Crystal & Symmetry & experimental value & Theory & Remark & Result \\
\hline
lanthanum copper manganese sulfide La$_{4}$Cu$_{6}$MnS$_{10}$ & P$\bar{1}$, No. 2 & volume = 19.36 Å³/atom (diffraction) & DFT-r2SCAN & - & V/N 19.4 Å3/atom \\
defect chalcopyrite In$_{2}$HgSe$_{4}$ & - & - & rVV10 & - & formation energy per atom -0.41 eV per atom \\
cobalt phosphide CoP$_{2}$ & P2$_{1}$/c, No. 14 & - & PBE0 & - & V/N 12.6 Å3/atom \\
tetragonal BiOBr & P4/nmm & formation enthalpy = -297 kJ/mol, or -1.03 eV/atom & revPBE & it relaxed far from the starting structure & formation energy per atom -1.03 eV per atom \\
platinum selenide Pt$_{5}$Se$_{4}$ & P2$_{1}$/c, No. 14 & formation enthalpy = -58 kcal/mol (298 K) & revTPSS & - & formation energy per atom -0.20 eV per atom \\
La-Ni compound La$_{3}$Ni & Pnma, No. 62 & - & optB88-vdW & - & net magnetic moment μ 0.00 Bohr magnetons per atom \\
potassium gallium tin selenide KGaSnSe$_{4}$ & I222, No. 23 & KGaSnSe4 (γ, cubic, Pa-3): band gap = 2.1 eV & rVV10 & - & theoretical smallest valence-to-conduction band separation at the same k-point 1.25 eV \\
3R-FeCuO$_{2}$ & - & - & r²SCAN+rVV10 & with HSE06's ε∞ & highest Γ-point phonon frequency including LO-TO splitting 715 cm^-1 \\